UFeGa5 (P4/mmm): theory against experiment

Band gap: calculated: PBEsol+SOC 0.00 eV; LDA 0.00 eV; optB88-vdW 0.00 eV; AM05 0.00 eV; PBEsol 0.00 eV; r2SCAN 0.00 eV | lab: 0 eV (a metal, no gap)
Lattice constant a: calculated: PBEsol 4.2 Å | lab: 4.261 Å (HoGa5Co type)
Lattice constant c: calculated: PBEsol 6.593 Å | lab: 6.734 Å (HoGa5Co type)